First-principles data

Crystal	Symmetry	System	Theory	Result	observed
Sn3S5Se	P3m1	point defect P_S (site 1 of 5), 1 out of 20	PBE+D3(BJ)	lattice constant a 3.720 Å; lattice constant c 17.16 Å; mean distance from the doped site to its 3 nearest neighbours 2.582 Å; change in volume per atom -1.348 %	-
SnPtSSe3	C2/m	-	rev-vdW-DF2	lattice constant a 23.27 Å; lattice constant b 3.766 Å; lattice constant c 6.515 Å; density 7.044 g/cm³; mean distance to the nearest neighbour 2.517 Å; β of the conventional cell 105.7 °	-
tin silicide (Sn2Si)	Imma	point defect As_Sn (next to 4 Sn), 1 out of 20	r²SCAN	lattice constant a 4.363 Å; lattice constant b 4.350 Å; lattice constant c 18.55 Å; mean distance from the doped site to its 4 nearest neighbours 2.691 Å; change in volume per atom -0.975 %	-
R8 Ge	R-3	-	GGA-PBEsol	lattice constant a 9.860 Å; lattice constant c 5.867 Å	-
zincblende cadmium(II) oxide	-	-	r²SCAN	lattice constant a 5.094 Å	-
Mg2Mn2N	Cmmm	Cu substituting for Mn (12-fold site), 1 in 12	GGA-PBE	lattice constant a 6.080 Å; lattice constant b 6.203 Å; lattice constant c 3.742 Å; mean distance from the doped site to its 12 nearest neighbours 2.882 Å; change in volume per atom -0.811 %	-
lithium carbide (LiC)	Immm	-	GGA-PBEsol	lattice constant a 3.588 Å; lattice constant b 4.832 Å; lattice constant c 5.341 Å; density 1.360 g/cm³; mean distance to the nearest neighbour 1.727 Å; shortest distance between two atoms 1.258 Å	a = 3.652, b = 4.831, c = 5.434 Å (diffraction, on the paper's own axes), density 1.3 g/cm³ (orthorhombic)
Sn5Ge3Si2	R3m	-	r²SCAN	lattice constant a 4.292 Å; lattice constant c 53.00 Å	-
palladium tin germanide (Pd2SnGe)	Pmn21	-	DFT-LDA	lattice constant a 3.546 Å; lattice constant b 6.142 Å; lattice constant c 6.242 Å; density 9.873 g/cm³; mean distance to the nearest neighbour 2.547 Å; mean distance from Sn to its 8 nearest neighbours 2.808 Å	-
hafnium tin oxide (HfSnO4)	Pmn21	point defect In_Sn, 1 out of 4	GGA-PBE	lattice constant a 3.242 Å; lattice constant b 9.768 Å; lattice constant c 4.872 Å; mean distance from the doped site to its 6 nearest neighbours 2.174 Å; change in volume per atom 1.552 %	-
potassium lanthanum hafnium oxide (KLaHf2O6)	Imm2	-	GGA-PBE	lattice constant a 5.866 Å; lattice constant b 8.182 Å; lattice constant c 5.830 Å; density 7.488 g/cm³; mean distance to the nearest neighbour 2.172 Å; shortest distance between two atoms 2.063 Å	-
scandium indium nitride (Sc5InN6)	C2/m	-	GGA-PBE	lattice constant a 10.65 Å; lattice constant b 3.224 Å; lattice constant c 9.113 Å; density 4.973 g/cm³; mean distance to the nearest neighbour 2.239 Å; β of the conventional cell 115.3 °	-
beta-germanium(IV) nitride	P63/m	-	GGA-PBE	lattice constant a 8.126 Å; lattice constant c 3.113 Å	a = 8.028, c = 3.077 Å (β)
Al6PAs2Sb3	P3m1	-	r²SCAN	lattice constant a 4.168 Å; lattice constant c 20.46 Å	-
NiCdZnSn	P3m1	-	GGA-PBEsol	lattice constant a 4.216 Å; lattice constant c 4.827 Å; density 7.939 g/cm³; mean distance to the nearest neighbour 2.515 Å; shortest distance between two atoms 2.409 Å	-
niobium tungsten molybdenum sulfide (Nb2WMoS8)	P3m1	point defect Ta_Nb (site 1 of 2), Ta doping level: 25%	PBE+D3(BJ)	lattice constant a 3.225 Å; mean distance from the doped site to its 6 nearest neighbours 2.451 Å; change in volume per atom 0.099 %	-